{"compound": "VCrO3", "space_group": "R32, no. 155", "method": "MACE-MPA-0 (machine-learned potential)", "GH [GPa]": 77.60, "Young's modulus E in the Hill approximation [GPa]": 206.7, "Voigt-Reuss-Hill Poisson ratio ν_VRH": 0.332, "isotropic aggregate VP [km s⁻¹]": 8.029, "polycrystalline transverse sound velocity [km s⁻¹]": 4.028, "elastic Debye temperature θD [K]": 614.6}
{"compound": "zinc-blende indium antimonide", "method": "PBEsol", "GH [GPa]": 20.30, "Young's modulus E in the Hill approximation [GPa]": 52.62, "C11 [GPa]": 60.99, "C12 [GPa]": 33.98, "C44 [GPa]": 26.68, "Voigt-Reuss-Hill Poisson ratio ν_VRH": 0.296, "experimental value": "shear modulus 23 GPa (isotropic average), Young's modulus 61.9 GPa (zincblende, isotropic polycrystal average), C11 67 GPa (zincblende, single crystal, 298 K, adiabatic), C12 36.5 GPa (300 K), C44 30 GPa (single crystal), Poisson's ratio 0.298 (isotropic average of measured elastic constants)"}
{"compound": "AlNiCoTi", "space_group": "P4mm, no. 99", "method": "PET-OMat-S (machine-learned potential)", "GH [GPa]": 58.12, "Young's modulus E in the Hill approximation [GPa]": 155.0, "C11 [GPa]": 193.2, "C12 [GPa]": 120.2, "C13 [GPa]": 143.1, "C33 [GPa]": 209.7}
{"compound": "Sc2YN3", "space_group": "P4/mmm, no. 123", "method": "PET-MAD-S 1.6 (machine-learned potential)", "GH [GPa]": 142.8, "Young's modulus E in the Hill approximation [GPa]": 333.8, "C11 [GPa]": 354.9, "C12 [GPa]": 75.47, "C13 [GPa]": 72.67, "C33 [GPa]": 361.5}
{"compound": "wurtzite aluminum antimonide", "method": "PBE", "GH [GPa]": 28.17, "Young's modulus E in the Hill approximation [GPa]": 71.01, "C11 [GPa]": 90.87, "C12 [GPa]": 33.15, "C13 [GPa]": 23.15, "experimental value": "AlSb (F-43m): shear modulus 31.9 GPa, Young's modulus 83 GPa (polycrystal, 298 K)"}
{"compound": "AlGaIn2P4", "space_group": "P-4m2, no. 115", "method": "GFN1-xTB (tight binding)", "GH [GPa]": 30.37, "Young's modulus E in the Hill approximation [GPa]": 79.87, "C11 [GPa]": 120.0, "C12 [GPa]": 39.56, "C13 [GPa]": 57.78, "C33 [GPa]": 96.86}
{"compound": "Bh PtCo", "method": "EAM (force field)", "GH [GPa]": 59.59, "Young's modulus E in the Hill approximation [GPa]": 165.2, "C11 [GPa]": 336.4, "C12 [GPa]": 225.5, "C13 [GPa]": 187.7, "C33 [GPa]": 311.5, "experimental value": "PtCo (phase not stated): Young's modulus 196.13 GPa (tempered after quenching, partly ordered)"}
{"compound": "Al2MgS2Se2", "space_group": "I41md, no. 109", "method": "PET-OMAD-S (machine-learned potential)", "GH [GPa]": 23.61, "Young's modulus E in the Hill approximation [GPa]": 63.93, "C11 [GPa]": 104.5, "C12 [GPa]": 51.72, "C13 [GPa]": 62.74, "C33 [GPa]": 91.70}